At the r2SCANh level, bixbyite-type Ti2O3 shows a theoretical E_gap of 0.8 eV. Experiment gives Ti2O3 (corundum, R-3c) a band gap of 0.1 eV (earlier experiment).
According to r2SCAN+rVV10, NbSbSe4 (P3, #143) has a theoretical E_gap of 0.0 eV.
At the r2SCAN+U level, orthorhombic bixbyite Mn2O3 shows a theoretical E_gap of 0.1 eV. Measurements on Mn2O3 (ζ, perovskite, P-1) find a band gap of 0.45 eV (direct).
At the HSE level, BeSO4 (I-4) shows a theoretical E_gap of 9.2 eV.
According to r²SCAN, D019 Co3Pt (P6_3/mmc, #194) has a theoretical E_gap of 0.0 eV.
At the r²SCAN level, CaMg8Tc(CN2)10 (P-3m1, #164) shows a theoretical E_gap of 0.0 eV.
According to HSE, Mg3BeFe8O16 (P6_3mc, #186) has a theoretical E_gap of 2.4 eV.
According to r²SCAN, La2Mg3Ge3 (P-6m2, #187) (without spin polarization) has a theoretical E_gap of 0.0 eV.